[PBE+D3(BJ)] trigonal Ga₃InTeSe₃ in P3m1, no. 156: V/N = 27.0 Å³ per atom
[MS2] wurtzite CdS in P63mc: V/N = 25.3 Å³ per atom [experiment: volume 25.12 Å³/atom (diffraction)]
[GGA-PBEsol] rhombohedral GeSi₁₁C₂ in R3m, no. 160: V/N = 17.3 Å³ per atom
[GGA-PBEsol] monoclinic Ni₅PtFe₄ in P2/m, no. 10, under biaxial strain of -3% in the (100) plane: V/N = 10.9 Å³ per atom